{"formula": "monoclinic intermetallic AgInSn", "sg": "Cm, #8", "case": "ε_biax = -2% in the (010) plane", "xc": "PET-MAD-S 1.6 (machine-learned potential)", "remark": "doubtful", "cell volume per atom [Å^3/atom]": 22.4}
{"formula": "rhombohedral Be2Zn3S3Se2", "sg": "R3m, #160", "case": "ε_biax = -1.5% in the (0001) plane", "xc": "PET-OMAD-S (machine-learned potential)", "cell volume per atom [Å^3/atom]": 18.0}
{"formula": "WMo", "sg": "Cmmm", "case": "-2% biaxial strain in the (001) plane", "xc": "DFT (PBE)", "cell volume per atom [Å^3/atom]": 15.6}
{"formula": "trigonal barium magnesium niobate", "sg": "P-3m1, #164", "case": "uniaxially strained by -1.2% along [0001]", "xc": "SevenNet-l3i5 (machine-learned potential)", "cell volume per atom [Å^3/atom]": 14.2, "lab value": "unstrained Ba3MgNb2O9 (P-3m1): volume 13.64 Å³/atom (diffraction)"}
{"formula": "hexagonal close-packed lanthanum", "xc": "DFT-LDA", "cell volume per atom [Å^3/atom]": 35.3, "lab value": "La (Fm-3m): volume 37.03 Å³/atom (diffraction)"}
{"formula": "tetragonal RbLiSn2Cl6 (rubidium lithium tin chloride)", "sg": "P4/mmm, #123", "case": "pressure: 3 GPa", "xc": "RPBE", "cell volume per atom [Å^3/atom]": 32.6}
{"formula": "trigonal ZrSi3C2Ge2", "sg": "P3m1, #156", "case": "pressure: 15 GPa", "xc": "PET-OMat-S (machine-learned potential)", "cell volume per atom [Å^3/atom]": 13.6}
{"formula": "tetragonal LiSbO2", "sg": "P4mm, #99", "case": "uniaxially strained by +1.6% along [110]", "xc": "vdW-DF-cx", "remark": "doubtful: it relaxed to a cell whose proportions differ from the given one's by over 8%", "cell volume per atom [Å^3/atom]": 14.1}